{"formula": "tetragonal SrTiO3", "case": "Ge_{Ti} defect, 1 in every 8 substituted", "xc": "HSE", "computed widest gap near the Fermi level [eV]": 3.434, "computed gap between filled and empty levels [eV]": 3.434, "experimental value": "undoped SrTiO3 (perovskite, I4/mcm): band gap 3.22 eV (single crystal, 8 K, photoluminescence)"}
{"formula": "VPtSe4", "case": "sheet", "xc": "WC", "remark": "doubtful", "ionization energy [eV]": 4.88}
{"formula": "TaS2", "sg": "R-3m, no. 166", "case": "W_{Ta} defect, 1 in every 8 substituted", "xc": "r²SCAN+rVV10", "substitution energy [eV]": 1.87}
{"formula": "HfZrMo(100) slab", "sg": "I4mm, no. 107", "case": "5.0-Å-thick slab", "xc": "HSEsol", "remark": "doubtful: it includes the strain energy of another functional's geometry", "surface energy [J/m2]": 2.07}